Calculated properties

vdW-DF-cx gives CeCu2Si2 in I4/mmm, tetragonal a magnetization M of 0.00 μ_B/atom.
DFT-PBE predicts that CsCl-type MgY has a bulk elastic modulus of 41 GPa. As measured, it has a bulk modulus of 42 GPa (Voigt average from measured stiffnesses).
rVV10 gives monoclinic HfO2 in P21/c a theoretical bandgap of 3.92 eV. As measured, HfO2 (P21/c) has a band gap of 5.9 eV.
DFT-PBEsol predicts that double perovskite Ba2O6WZn has a ΔHf of -2.55 eV/atom.
DFT-r2SCAN predicts that C40 Si2Ta has a ΔHf of -0.45 eV/atom. In the lab, it shows a formation enthalpy of -28.466 kcal/mol (298 K).
PBE0 gives wurtzite AlN in P63mc (on the r2SCAN structure) a theoretical bandgap of 6.33 eV. Experimentally, AlN (P63mc) has a band gap of 6.2 eV (adamantine, 300 K).
HSE06+D3 gives In(OH)3 in R-3 a cell parameter a of 11.237 Å and a cell length c of 6.812 Å.
DFT-PBE gives ZnCr2O4 in Fd-3m a cell parameter a of 8.386 Å. In experiments on it, a = 8.327 Å (spinel, X-ray diffraction).
PBE+U predicts that melonite (NiTe2) has an average volume per atom of 27.4 Å3/atom. When it is measured, the volume is 22.94 Å³/atom (diffraction).
PET-OMat (a learned potential that was trained on PBE), at its own relaxed structure and not DFT's predicts that orthorhombic CaH2 has an average volume per atom of 11.9 Å3/atom. In experiments on it, the volume is 11.98 Å³/atom (diffraction).
HSEsol gives SmCrO3 in Pnma (remark: 4f moments left out) a local spin moment on Cr of 2.37 Bohr magnetons.
DFT-HSE06 gives CaFe4Sb12 in Im-3, cubic (remark: perhaps far from converged in the k-mesh) a θD of 297 K.
B3LYP predicts that Li3N in P6/mmm (on the r2SCAN structure) has a theoretical smallest direct gap of 2.88 eV.
r2SCAN+rVV10 predicts that fluorite-type F2Hg has a cohesive energy per atom of 2.49 eV/atom. Experimentally, it has a cohesive energy of 2.25 eV per atom (heats of formation).
PBE+D3 predicts that Ga4Mn in Im-3m, cubic has a ΔHf of -0.19 eV/atom.
r2SCAN+rVV10 gives cubic Laves phase Co2Nb a cell parameter a of 6.758 Å. Measurements on it find a = 6.758 Å (C15 Cu2Mg type).